evGW0@r²SCAN run on Na₂BiIO₆ (Fm-3m) finished: calculated energy gap = 3.03 eV
DFT (PBEsol) run on Ga4BSb5 (Imm2), on the lattice of Al4BSb5 finished: calculated energy gap = 0.00 eV
hybrid DFT (HSE06) run on TlTeH (P-1) finished: calculated energy gap = 0.35 eV
hybrid DFT (HSE06) run on In2Ga3As3Sb2 (R3m), on the lattice of In2Ga3P3Sb2 finished: calculated energy gap = 0.00 eV
HSEsol run on Hf₂N₂Se (P-3m1) finished: calculated energy gap = 1.34 eV
HISS run on cobalt aluminum tin silicide (Co₂Al₂SnSi) (Imma) finished: calculated energy gap = 0.00 eV
r²SCAN+D3(BJ)-ATM run on beryllium cadmium selenide (BeCdSe₂) (Pmn2₁) finished: calculated energy gap = 1.96 eV
DD-r²SCANH run on fluorite CdF₂ (Fm-3m), -0.75% [111] uniaxial strain finished: calculated energy gap = 7.41 eV [expt.: unstrained CdF2 (Fm-3m): band gap 7.8 eV (an indirect gap, at an unstated temperature)]
DFT (PBEsol) run on magnesium europium arsenide (Mg₂EuAs₂) (P-3m1) finished: calculated energy gap = 0.00 eV
PBEsol+SOC run on potassium molybdenum chloride (KMoCl₆) (R-3) finished: calculated energy gap = 0.00 eV
vdW-DF3-opt1 run on intermetallic Mo₃W (Pm-3n) finished: calculated energy gap = 0.00 eV
HSEsol+SOC run on ScRhGaAl4 (P4/mmm) finished: calculated energy gap = 0.00 eV